DFT results

monoclinic ordered Ga0.25Al0.75P0.75Sb0.25 (Cm, No. 8) (-3% uniaxial deformation along [010], cell otherwise fixed) was studied in HSE06, where its calculated energy gap equals 0.87 eV. In experiments on Cu2ZnGeS4 (I-4), the band gap is 2.25 eV (single crystal, spectroscopic ellipsometry at room temperature). kesterite CZGS (I-4, No. 82) was studied in PBEsol, where its calculated energy gap equals 0.60 eV. Measurements on Re (P63/mmc) find a band gap of 0 eV (a metal, no gap). Within LAK, hcp rhenium is found to have a calculated energy gap of 0.00 eV. In the lab, CuCrO2 (R-3m) at ambient pressure shows a band gap of 3.2 eV. Within HSE06, orthorhombic CuCrO2 (cuprous chromite) (Cmcm, No. 63) (at 3 GPa) is found to have a calculated energy gap of 3.25 eV. Cs2Hg3Zr2S8 (P-1) was studied in PBEsol, where its calculated energy gap equals 1.96 eV. ZrV3Ru4 (P4/mmm) was studied in HSEsol, where its calculated energy gap equals 0.00 eV. Within HSE06, trigonal SnLaSbSe6 (P312, No. 149) is found to have a calculated energy gap of 0.81 eV. In the lab, unstrained NiSi (Pnma) shows a band gap of 0 eV (metallic, no gap). Within vdW-DF3-opt2, NiSi (Pmmn) (+2.25% shear strain between [001] and [010]) is found to have a calculated energy gap of 0.00 eV.